Calculated properties

With rigid-ion Morse (force field), we obtain for ZrGeO<sub>4</sub> (space group P4/nbm) a volume of 10.4 Å³/atom. In the lab, ZrGeO4 (I41/a) shows a volume of 10.41 Å³/atom (diffraction).
Calculations on Ga<sub>2</sub>AlP<sub>3</sub> (space group I-4m2) ((001)-plane biaxial strain: +1%) with SevenNet-l3i5 (machine-learned potential) yield a volume of 21.0 Å³/atom.